DFT results

Within HSE03, BeCdO2 (I-42d) is found to have a calculated band gap Eg of 2.69 eV.
The (100) surface plane of ScCo4Sb2 (P42/mnm) (3.6-Å-thick slab) was studied in DFT-r2SCAN, where its calculated band gap Eg equals 0.00 eV.
Within DFT-HSE06, the (010) surface plane of RbVCl6 (C2/m) (6.9-Å-thick slab) is found to have a calculated band gap Eg of 2.08 eV.
Within HISS, the (10-10) surface plane of TiNb2Ru3 (P-3m1) (3.8-Å-thick slab) is found to have a calculated band gap Eg of 0.00 eV.
Within HSE06+D3(BJ), a nanosheet of V2Pt3S3Se7 (Cm) (2 layers thick) is found to have a calculated band gap Eg of 0.89 eV.
Within DFT-PBEsol, the (010) surface plane of Ba2CaIn2Sb4 (C2/m) (7.7-Å-thick slab) is found to have a calculated band gap Eg of 0.00 eV.
The (10-10) surface plane of Hf2As (P-62m) (12.5-Å-thick slab) was studied in DFT (LDA), where its calculated band gap Eg equals 0.00 eV.
ordered PbS0.2Te0.4Se0.4 (Imm2) was studied in HSE12, where its calculated band gap Eg equals 0.93 eV.
Within DFT-r2SCAN, a (001) film of WAl (about 12 Å thick ({100} on the underlying cubic axes)) is found to have a calculated band gap Eg of 0.00 eV.
Experimentally, Cd0.2Zn0.8S (alloy, F-43m) has a band gap of 3.25 eV (film, 190 nm, optical absorption). The (100) surface plane of ordered Cd0.2Zn0.8S (Imm2) (7.7-Å-thick slab) was studied in r2SCAN+D4, where its calculated band gap Eg equals 2.76 eV.
A slab cut parallel to the (001) plane of Sr5Sn2 (approx. thickness 8 Å, Pb instead of the outermost Sn) was studied in DFT-PBEsol (remark: doubtful: the gap is so narrow that the bands may be crossed or inverted), where its calculated band gap Eg equals 0.02 eV.
Within DFT-r2SCAN, the (110) surface plane of Ni2GaSi (P4/mmm) (5.9-Å-thick slab) is found to have a calculated band gap Eg of 0.00 eV.